{"formula": "ordered AlAs0.5P0.5", "sg": "C222, orthorhombic", "xc": "DFT (PBEsol)", "static ε_r": 11.0}
{"formula": "BaAgZnAs2", "sg": "I-4m2", "case": "on the lattice of BaCuZnAs2", "xc": "hybrid DFT (HSE06)", "computed bandgap energy [eV]": 0.00}
{"formula": "Ti3Al", "sg": "P63/mmc", "xc": "DFT (LDA)", "formation energy from the elements [eV/atom]": -0.30, "observed": "formation enthalpy = -100 kJ/mol, or -0.26 eV/atom"}
{"formula": "AgCu2Al2", "sg": "Cm, monoclinic", "xc": "DFT (LDA)", "electronic density of states near the Fermi level (within about 0.2 eV) [states/eV per atom]": 0.188}
{"formula": "MgZrZn", "sg": "P4/nmm", "xc": "r2SCAN+SOC", "V/N [Å³/atom]": 19.5}
{"formula": "SrCaCdAsP", "sg": "Cmc21, orthorhombic", "xc": "hybrid DFT (HSE06)", "V/N [Å³/atom]": 25.8}
{"formula": "SrCa2Au3", "sg": "P4/mmm, tetragonal", "xc": "MS-B86bl", "V/N [Å³/atom]": 25.5}
{"formula": "CuAgGe2N2O2", "sg": "Pm, monoclinic", "xc": "DFT (PBEsol)", "formation energy from the elements [eV/atom]": -0.53}
{"formula": "InAu2Bi", "sg": "Pm, monoclinic", "xc": "hybrid DFT (HSE06)", "remark": "doubtful: it relaxed to a cell whose proportions differ from the given one's by over 8%", "formation energy from the elements [eV/atom]": -0.10}
{"formula": "TaW4", "sg": "R-3m, rhombohedral", "xc": "DFT (r2SCAN)", "V/N [Å³/atom]": 16.2}
{"formula": "SrLa2S2F4", "sg": "I4/mmm, tetragonal", "case": "-0.5% biaxial strain in the (001) plane", "xc": "DFT (PBEsol)", "remark": "without LO-TO splitting", "maximum zone-center phonon frequency (no LO-TO splitting) [cm⁻¹]": 379}
{"formula": "FeIn2Si", "sg": "P63/mmc, hexagonal", "xc": "PBEsol+SOC", "total magnetic moment per atom [μ_B/atom]": 0.23}
{"formula": "CuSnPTe", "sg": "R3m, rhombohedral", "xc": "HSE12s", "V/N [Å³/atom]": 25.8}
{"formula": "YIn3", "sg": "I4/mmm, tetragonal", "xc": "DFT (PBEsol)", "V/N [Å³/atom]": 24.2, "observed": "YIn3 (Pm-3m): volume = 24.33 Å³/atom (diffraction)"}
{"formula": "ZrAgGa5", "sg": "P4/mmm, tetragonal", "xc": "PET-OMat-S (machine-learned potential)", "softest optical mode frequency at q = 0 (negative if unstable) [cm⁻¹]": 46.93}
{"formula": "CaGeTe2", "sg": "R-3m, rhombohedral", "xc": "DFT (r2SCAN)", "formation energy from the elements [eV/atom]": -0.89}
{"formula": "Zr2N2Te", "sg": "P63/mmc, hexagonal", "xc": "DFT (PBEsol)", "electronic density of states near the Fermi level (within about 0.2 eV) [states/eV per atom]": 0.121}
{"formula": "SnB2TiS6", "sg": "R-3", "case": "-0.5% biaxial strain in the (0001) plane", "xc": "TM", "V/N [Å³/atom]": 19.7}
{"formula": "TiGe3C4", "sg": "P3m1, trigonal", "xc": "PET-MAD-S 1.6 (machine-learned potential)", "K_0 [GPa]": 163}
{"formula": "V3Cu", "sg": "Pm-3n", "xc": "DFT (PBEsol)", "remark": "without LO-TO splitting", "maximum zone-center phonon frequency (no LO-TO splitting) [cm⁻¹]": 290}
{"formula": "InGaAsP", "sg": "P-4m2", "xc": "DFT (PBEsol)", "remark": "without LO-TO splitting", "maximum zone-center phonon frequency (no LO-TO splitting) [cm⁻¹]": 339}
{"formula": "Hf2PtS6", "sg": "P-3m1, trigonal", "case": "+2% uniaxial strain along [11-20]", "xc": "HSE06+D3", "V/N [Å³/atom]": 21.6}
{"formula": "HfZr4TiSn2", "sg": "C2/m", "xc": "DFT (PBEsol)", "speed of sound (longitudinal, polycrystalline) [km s⁻¹]": 4.348, "polycrystalline shear wave velocity [km s⁻¹]": 2.016, "Debye temperature Θ_D from the average sound velocity [K]": 246.0}
{"formula": "silicon", "sg": "C2/m, monoclinic", "case": "at 2 GPa", "xc": "ωB97X", "computed lowest direct bandgap [eV]": 5.816, "observed": "Si (phase not stated) at ambient pressure: smallest direct gap = 3.4 eV (4.2 K, at Γ point)"}
{"formula": "ordered Ba0.5Sr0.5HfO3", "sg": "R3, rhombohedral", "case": "at 2.5 GPa", "xc": "DD-r2SCANH", "computed lowest direct bandgap [eV]": 7.393}
{"formula": "Ga5In3N6As2", "sg": "P3m1", "xc": "DFT (r2SCAN)", "electronic density of states near the Fermi level (within about 0.4 eV) [states/eV per atom]": 0.094}
{"formula": "ordered Cd0.2Hg0.8Se", "sg": "I-4, tetragonal", "xc": "DFT (r2SCAN)", "remark": "without LO-TO splitting", "maximum zone-center phonon frequency (no LO-TO splitting) [cm⁻¹]": 181}
{"formula": "MgSc2ZrO", "sg": "P4/mmm, tetragonal", "xc": "DFT (r2SCAN)", "V/N [Å³/atom]": 17.9}
{"formula": "Co4AgRuAl4", "sg": "P2/m, monoclinic", "xc": "DFT (LDA)", "electronic density of states near the Fermi level (within about 0.4 eV) [states/eV per atom]": 0.951, "spin polarization ratio near the Fermi energy [%]": -37.05, "largest single-site spin moment (m_max) [μ_B]": 1.176}
{"formula": "ordered Zn0.75Cd0.25AlAsO", "sg": "P1, triclinic", "xc": "DFT (r2SCAN)", "V/N [Å³/atom]": 17.0}
{"formula": "Na2AgAsTe4", "sg": "I-4, tetragonal", "xc": "hybrid DFT (HSE06)", "computed bandgap energy [eV]": 1.11}
{"formula": "ordered Na0.25Li0.75HSe", "sg": "C2, monoclinic", "xc": "r2SCAN+D3(BJ)", "remark": "doubtful: it includes the strain energy of another functional's geometry", "formation energy from the elements [eV/atom]": -0.73}